First-principles data

We ran PET-OMat-S (machine-learned potential) on Au₃Hf₂Mg (P4/mmm, #123) (at 7.5 GPa) (remark: without LO-TO splitting) and found that its highest optical phonon frequency at Γ is 264 cm⁻¹.

We ran PET-OMat-S (machine-learned potential) on AlCuMg (P6̄2m, #189) (remark: without LO-TO splitting) and found that its highest optical phonon frequency at Γ is 330 cm⁻¹.

When In2PAs (R3m) (+3% biaxial strain in the (0001) plane, other dimensions held) is calculated with r2SCAN meta-GGA (remark: without LO-TO splitting), the highest optical phonon frequency at Γ is 308 cm⁻¹.

When BP (P-6m2) is calculated with GFN1-xTB (tight binding) (remark: without LO-TO splitting), the highest optical phonon frequency at Γ is 922 cm⁻¹. As measured, BP (zinc blende, F-43m) has a highest zone-centre phonon of 794 cm⁻¹ (300 K, Raman scattering).

We ran DFT (PBEsol) on AgCuSc₂Se₄ (Cm, #8) (at 1.5 GPa) (remark: without LO-TO splitting) and found that its highest optical phonon frequency at Γ is 276 cm⁻¹.

We ran GAM on TlKSi (P6̄m2, #187) (remark: without LO-TO splitting) and found that its highest optical phonon frequency at Γ is 261 cm⁻¹.

When HgGa4P4Te (R3m) (-3.6% biaxial strain in the (0001) plane, other dimensions held) is calculated with r2SCAN meta-GGA (remark: without LO-TO splitting), the highest optical phonon frequency at Γ is 395 cm⁻¹.

We ran DFT (PBEsol) on Cd₆S₅Te (P3m1, #156) (remark: without LO-TO splitting) and found that its highest optical phonon frequency at Γ is 292 cm⁻¹.

When Cr₃V (Fm3̄m, #225) is calculated with DFT (PBEsol) (remark: without LO-TO splitting), the highest optical phonon frequency at Γ is 333 cm⁻¹.

We ran DFT (PBEsol) on MnMgC₂O₆ (R3̄, #148) (-1.5% biaxial strain in the (10-10) plane, other dimensions held) (remark: without LO-TO splitting) and found that its highest optical phonon frequency at Γ is 1440 cm⁻¹.

When AuAg₅ (Pmmm, #47) is calculated with MACE-MPA-0 (machine-learned potential) (remark: without LO-TO splitting), the highest optical phonon frequency at Γ is 143 cm⁻¹.

When BiYK₂S₄ (P2/m, #10) (+1.5% uniaxial strain along [100]) is calculated with PET-OMAD-S (machine-learned potential) (remark: without LO-TO splitting), the highest optical phonon frequency at Γ is 259 cm⁻¹.

We ran r2SCAN+D3(BJ)-ATM on CsLuSe2 (P63/mmc) (remark: without LO-TO splitting) and found that its highest optical phonon frequency at Γ is 199 cm⁻¹.

When AsAt₃ (R3̄, #148) (at 6 GPa) is calculated with DFT-LDA (remark: without LO-TO splitting), the highest optical phonon frequency at Γ is 203 cm⁻¹.

We ran rVV10 on dimercury difluoride (HgF) (I4/mmm, #139) (remark: without LO-TO splitting) and found that its highest optical phonon frequency at Γ is 314 cm⁻¹.

We ran r2SCAN meta-GGA on ScLuRb₂S₄ (P3̄m1, #164) (remark: without LO-TO splitting) and found that its highest optical phonon frequency at Γ is 344 cm⁻¹.

When ZrAg₂Cl₆ (R3̄, #148) is calculated with r2SCAN meta-GGA (remark: without LO-TO splitting), the highest optical phonon frequency at Γ is 322 cm⁻¹.

When Ni₄Mo (R3̄m, #166) is calculated with EAM (force field) (remark: without LO-TO splitting), the highest optical phonon frequency at Γ is 289 cm⁻¹.

We ran PET-OMAD-S (machine-learned potential) on Ta₃C₂ (R3̄c, #167) (remark: without LO-TO splitting) and found that its highest optical phonon frequency at Γ is 743 cm⁻¹.

We ran Stillinger-Weber (force field) on ZnCd₃Se₃Te (Pm, #6) (-0.8% biaxial strain in the (010) plane) (remark: without LO-TO splitting) and found that its highest optical phonon frequency at Γ is 304 cm⁻¹.

When Cd₆SSe₄Te (P3m1, #156) is calculated with Stillinger-Weber (force field) (remark: without LO-TO splitting), the highest optical phonon frequency at Γ is 353 cm⁻¹.

When 1T-HfS2 (P-3m1) (at 4 GPa) is calculated with optB88-vdW (remark: without LO-TO splitting), the highest optical phonon frequency at Γ is 352 cm⁻¹. Experimentally, HfS2 (P-3m1) at ambient pressure has a highest zone-centre phonon of 336 cm⁻¹ (single crystal, Raman scattering).

When Hg₂Mg₂SSe₃ (P3m1, #156) (on the lattice of Cd2Hg2SSe3) is calculated with LDA+SOC (remark: without LO-TO splitting), the highest optical phonon frequency at Γ is 334 cm⁻¹.

When AlAu₂La (R3̄m, #166) is calculated with r2SCAN meta-GGA (remark: without LO-TO splitting), the highest optical phonon frequency at Γ is 265 cm⁻¹.